altaite (PbTe): calculated and measured properties

C11
- calculated, PBEsol: 126.3 GPa
- calculated, LAK: 90.3 GPa
- calculated, RPBE: 90.1 GPa
- calculated, PBE: 104.8 GPa
- calculated, r2SCAN: 115.6 GPa
- calculated, MACE-MPA-0 (machine-learned potential): 91.38 GPa
- calculated, HSE06: 116 GPa
- calculated, revPBE: 94 GPa
- calculated, LDA: 138.5 GPa
- calculated, optB88-vdW: 113 GPa
- calculated, PBE0: 116 GPa
- calculated, r2SCANh: 117 GPa
- calculated, rVV10: 109 GPa
- calculated, vdW-DF-cx: 125.5 GPa
- lab: 108 GPa (303.2 K, measured by Houston et al.)